PET-OMat-S (machine-learned potential) gives Pt2SiV (space group No. 11) a volume of 15 Å³/atom.
r2SCAN+D3(BJ)-ATM gives Ge3Hf3N8 (space group No. 44) a volume of 12 Å³/atom.
PBEsol predicts that Cu2MgSe4Si (space group No. 31) (-1.5% [100] uniaxial strain) has a volume of 22 Å³/atom. When unstrained Cu2MgSe4Si (Pmn21) is measured, the volume is 21.98 Å³/atom (293 K, diffraction).
PBEsol gives AlN5Sc2Y2 (space group No. 160) (biaxial ε∥ = +2.25%, (0001) plane) a volume of 12 Å³/atom.